Computed values

compound; symmetry; case; functional; remark; result; observed
CdMgNSc; P2/c, No. 13; 2/2 SL; r2SCAN+D3(BJ); -; ΔEf -0.07 eV per atom; -
ordered CuAl₀.₅Ga₀.₅S₂; P222₁, No. 17; 2/2 SL; BEEF-vdW; -; "E_onset (α = 10 μm⁻¹) 2.143 eV; spectral reflectance at 589 nm 28.15 %; n(589 nm) 3.207; 589 nm extinction coefficient 0.394; n(193 nm) 2.599; 193 nm extinction coefficient 1.689"; -
Zr4MnFeZn2; Pmma; 2 + 2 superlattice; SevenNet-l3i5 (machine-learned potential); -; volume per atom 17.7 A^3/atom; -
CoHf₂Sb; P2₁/m, No. 11; -; PET-OMat-S (machine-learned potential); -; incompressibility 117 GPa; -
ordered PdPbSe₀.₅S₀.₅; Pc, No. 7; 2/2 SL; DFT (PBEsol); -; density of states within about 0.4 eV of the Fermi energy 0.315 states/eV per atom; -
Au₃BaGa; I4mm, No. 107; -; DFT (PBEsol); -; calculated bandgap 0.00 eV; -
TaRuSi; P-6m2; -; PET-OMat-S (machine-learned potential); -; "second-order elastic constant C44 55.91 GPa; max. Γ phonon freq. (computed cell) 361.7 cm-1; VRH Poisson's ratio 0.352; polycrystalline longitudinal elastic wave velocity vl 5.282 km/s; vt (polycrystal) 2.523 km/s; elastic Debye temperature θD 342.9 K"; TaRuSi (orthorhombic TiFeSi type, Ima2): Debye temperature = 296 K (ceramic, calorimetric, low-temperature specific heat)
CuFeO₄Sr₂; C2/m, No. 12; 2/2 SL; r2SCAN+rVV10; not the ground state; magnetic moment per atom 0.38 μ_B/atom; -